## Cs2PoI6 (space group I4/m)
optB88-vdW results
volume per atom: 46.0 Å^3/atom
lab value: Cs2PoI6 (Fm-3m): volume = 45.52 Å³/atom (diffraction)

## Rh-Pd-Zn compound Rh2PdZn3 (space group P4/mmm)
DFT (PBEsol) results
remark: without LO-TO splitting
highest phonon wavenumber at q = 0 (without LO–TO splitting): 231 cm⁻¹

## TiNbMoCu (space group F-43m), +0.5% biaxial strain in the (001) plane
optB88-vdW results
DOS within ~0.2 eV of E_F: 0.988 states/eV per atom
mean Fermi speed: 3.393 10⁵ m/s
strain energy: 0.369 meV per atom
mean biaxial stress (tension positive): 0.765 GPa

## Ta-V-Cr-Co compound Ta6VCr2Co3 (space group Immm)
DFT (PBEsol) results
ΔH_f: -0.09 eV/atom